Calculated properties

Formula & Symmetry & Method & Remark & Result \\
\hline
LaY2As3 & Immm & r²SCAN+rVV10 & - & mean Bader atomic volume of lanthanum 21.8 Å3; mean Bader atomic volume of yttrium 16.0 Å3; mean Bader atomic volume of arsenic 34.3 Å3 \\
Y6Fe2Sb & Immm & DFT (r2SCAN) & - & DOS at EF 0.62 per eV per atom \\
HfTiAg2Ge4 & P4mm & DFT (r2SCAN) & - & ε″ (interband, 0.5 eV) 43; ε″ (interband, 0.75 eV) 46; ε″ (interband, 1 eV) 47; ε″ (interband, 1.25 eV) 38; ε″ (interband, 1.5 eV) 35; ε″ (interband, 2 eV) 26 \\
CsLiPuBr6 & P-31c & r²SCAN+rVV10 & - & effective density of states in the valence band at 300 K 1.5e+20 per cm³; ΔE to next VB (same spin) 0.00 eV; energy separation between the spin-up and spin-down valence-band maxima 0.43 eV \\
GdScBr6 & C2 & r²SCAN+rVV10 & - & energy above the convex hull 19 meV/atom; cohesive energy of the solid 4.19 eV per atom; ρ 4.33 g cm⁻³ \\
Ba4Y2Cu5FeO14 & Cmmm & hybrid DFT (HSE06) & - & calculated band gap 0.07 eV \\
Sc3BiAsO & P21/m & DFT (r2SCAN) & - & reflectance at 450 nm 39 %; reflectance at 550 nm 39 %; reflectance at 633 nm 37 %; reflectance at 650 nm 37 % \\
Sr3Ce2UAs6 & C2/m & r²SCAN+rVV10 & One compound that might be among its lowest competing phases, Ce5UAs6 (from Alexandria, space group C2/m, with 12 atoms in its primitive cell), went uncalculated, so the energy above the hull may be too low & energy above the convex hull 0.0 meV/atom \\
VMnGa2 & P4/mmm & DFT (r2SCAN) & - & V/N 14.2 Å³ per atom \\
double perovskite NaNd2IrO6 & - & DFT (r2SCAN) & - & CBM effective mass 11.00 mₑ \\
(O2)Zn2F6 & P2/c & hybrid DFT (HSE06) & - & calculated band gap 0.47 eV \\
VMn2Pd9 & P4/mmm & DFT (r2SCAN) & - & V 3d partial density of states at the Fermi level per eV per V atom 1.66; Mn 3d partial density of states at the Fermi level per eV per Mn atom 0.14; Pd 4d partial density of states at the Fermi level per eV per Pd atom 0.63 \\
Sc6CoRu & I4/mmm & DFT (r2SCAN) & - & occupation n_3d per Sc atom 1.8; mean energy of the filled scandium 3d states measured from the Fermi level -1.27 eV; occupation n_3d per Co atom 7.9; mean energy of the filled cobalt 3d states measured from the Fermi level -1.90 eV; occupation n_4d per Ru atom 7.6; mean energy of the filled ruthenium 4d states measured from the Fermi level -2.20 eV \\
C18H12ClCu2N4O2 & Ama2 & r²SCAN+rVV10 & - & modulus of rigidity (G) 7.5 GPa; tensile modulus 20.1 GPa; Poisson's ratio (μ) 0.34; ρ 2.03 g cm⁻³; bulk modulus B 14.7 GPa; universal anisotropy index A^U 13 \\
LaPtAl4Ge2 & R-3m & DFT (r2SCAN) & - & lanthanum electric field gradient (Vzz) 1.88 ×10²¹ V/m²; EFG asymmetry (La) 0.00; size of the La NMR quadrupolar coupling CQ 9.38 MHz; highest nuclear quadrupole resonance frequency of lanthanum 2.01 MHz; germanium electric field gradient (Vzz) -3.07 ×10²¹ V/m²; EFG asymmetry (Ge) 0.00 \\
C10H8N2O2 & C2/c & r²SCAN+rVV10 & - & occupation n_2p per N atom 2.4; band center ε_2p − E_VBM of occupied N states -6.99 eV \\
Cu2HfAl & P63/mmc & DFT (r2SCAN) & - & average QTAIM charge of Cu -1.43 e; average QTAIM charge of Hf 1.58 e; average QTAIM charge of Al 1.28 e \\
C12H10Cu3N36O2 & P-1 & r²SCAN+rVV10 & - & mean Bader atomic volume of copper 10.2 Å3; mean Bader atomic volume of carbon 4.7 Å3; mean Bader atomic volume of oxygen 18.3 Å3; mean Bader atomic volume of nitrogen 12.5 Å3; mean Bader atomic volume of hydrogen 2.5 Å3 \\
ZrPt6Zn5 & Cmmm & DFT (r2SCAN) & - & mean Bader atomic volume of zirconium 11.6 Å3; mean Bader atomic volume of platinum 19.0 Å3; mean Bader atomic volume of zinc 10.6 Å3 \\
pyrite-type nickel diarsenide & Pa-3 & DFT (r2SCAN) & metallic, and in good metals electrons carry most of the heat & bulk modulus divided by modulus of rigidity 1.68; speed of sound (longitudinal) 5.59 km s⁻¹; shear sound velocity 3.22 km s⁻¹; mean sound velocity vm 3.57 km s⁻¹; Debye characteristic temperature 423 K; minimum lattice thermal conductivity κ_min 1.1 W/mK \\
FeBrO2 & P2/c & hybrid DFT (HSE06) & - & calculated band gap 0.84 eV \\
W2TeSe3 & Pm & r²SCAN+rVV10 & - & CIELAB lightness L* 64; redness (a*) 3; yellowness (b*) -5; chroma C* 6 \\
Na2Al2Te3S & C2 & r²SCAN+rVV10 & - & occupation n_3p per Al atom 1.8; occupation n_5s per Te atom 1.7; band center ε_5s − E_VBM of occupied Te states -10.34 eV; occupation n_5p per Te atom 4.7; band center ε_5p − E_VBM of occupied Te states -1.58 eV; occupation n_3p per S atom 4.9 \\
Sr2Al3O6F & P-1 & DFT (r2SCAN) & - & bulk modulus divided by modulus of rigidity 1.74; speed of sound (longitudinal) 6.40 km s⁻¹; shear sound velocity 3.65 km s⁻¹; mean sound velocity vm 4.06 km s⁻¹; Debye characteristic temperature 504 K; minimum lattice thermal conductivity κ_min 1.3 W/mK \\